Computed values

According to revPBE+D3, trirutile cobalt(II) tantalate (remark: D3 may have made this false; in its own antiferromagnetic order) has a total magnetic moment per atom of 0.00 μ_B/atom. In the lab, HgSe (F-43m) shows a highest zone-centre phonon of 133 cm⁻¹ (90 K, Raman scattering). At the PBE+D3 level, tiemannite (mercury(II) selenide) (remark: without LO-TO splitting) shows an ω_max(Γ) of 122 cm-1. Experiment gives NdB4 (P4/mbm) a = 7.219, c = 4.102 Å (tetragonal). At the DFT-PBE level, tetragonal NdB₄ (neodymium tetraboride) (P4/mbm) shows a lattice parameter a of 7.237 angstrom and a length of lattice vector c of 4.121 angstrom. Measurements on BaMn2P2 (I4/mmm) find a Debye temperature of 348 K (ThCr2Si2-type tetragonal, single crystal, calorimetric, low-temperature heat capacity). According to vdW-DF3-opt2, BaMn2P2 (I4/mmm) has a speed of sound for longitudinal waves of 5.31 km s⁻¹, a shear wave velocity of 2.98 km s⁻¹ and a characteristic Debye temperature Θ of 372 K. According to optB86b-vdW, orthorhombic Al₂NiY (Cmcm) has a cell volume per atom of 17.6 Å^3/atom. When TaCl4 (C2/m) is measured, the formation enthalpy is -705 kJ/mol (monoclinic, 298 K). At the DFT-HSE06 level, monoclinic TaCl₄ (tantalum(IV) chloride) (C2/m) shows a formation energy from the elements of -1.45 eV/atom. Measurements on In2Na2GeS6 (Cc) find a = 12.165, b = 7.821, c = 12.236 Å (single crystal, 293 K, single-crystal X-ray diffraction, on the paper's own axes). According to vdW-DF2, monoclinic In₂Na₂GeS₆ (Cc) has a lattice parameter a of 12.615 angstrom, a b lattice parameter of 7.919 angstrom, a length of lattice vector c of 12.791 angstrom and a β angle of 109.48 °. When AuCsI3 (I4/mmm) is measured, a = 8.284, c = 12.092 Å (tetragonal distorted perovskite, powder X-ray diffraction). At the vdW-DF3-opt2 level, tetragonal AuCsI₃ perovskite shows a lattice parameter a of 8.196 angstrom and a length of lattice vector c of 11.924 angstrom. As measured, AuTeI (P21/c) has a volume of 32.36 Å³/atom (diffraction). According to DFT-PBEsol, AuTeI (P21/c) has a cell volume per atom of 32.7 Å^3/atom. Experiment gives Pd3Li2B (P4332) a = 6.7 Å (polycrystal, electron diffraction). At the AM05 level, cubic Pd₃Li₂B (P4₃32) shows a lattice parameter a of 6.728 angstrom. Experiment gives SrLiBO3 (P21/c) an optical gap of 5.81 eV (powder, sol-gel phosphor host, Gd-doped samples studied, diffuse reflectance). According to mTASK, monoclinic SrLiBO₃ (P2₁/c) (single point on the r2SCAN geometry) has a theoretical band gap Eg of 7.84 eV. In experiments on Y3Ga5O12 (Ia-3d), the static permittivity is 12.6 (garnet). According to BLYP, Y3Ga5O12 (Ia-3d) has a total (electronic + ionic) dielectric constant of 15.1. According to LC-ωPBE, orthorhombic SnGa₂GeS₆ (Fdd2) (at the r2SCAN+rVV10 geometry) has a theoretical band gap Eg of 6.95 eV. Experimentally, Fe2Ta (P63/mmc) has a = 4.825, c = 7.875 Å (C14). At the DFT-r2SCAN level, C14 Fe₂Ta shows a lattice parameter a of 4.858 angstrom and a length of lattice vector c of 7.898 angstrom. Experiment gives Ti3SiC2 (P63/mmc) a = 3.066 Å (powder, X-ray diffraction). At the OFR2 level, hexagonal Ti₃SiC₂ (titanium carbosilicide) (P6₃/mmc) shows a lattice parameter a of 3.062 angstrom and a length of lattice vector c of 17.602 angstrom. In experiments on SrTiO3 (Pm-3m), the formation enthalpy is -398.9 kcal/mol. According to BLYP, tausonite (strontium titanium trioxide) has a formation energy from the elements of -3.26 eV/atom.